{"formula": "monoclinic CaAl₂O₄", "sg": "No. 10", "xc": "DFT (r2SCAN)", "volume [Å³/atom]": 10.8, "observed": "CaAl2O4 (P21/c): volume 12.76 Å³/atom (diffraction)"}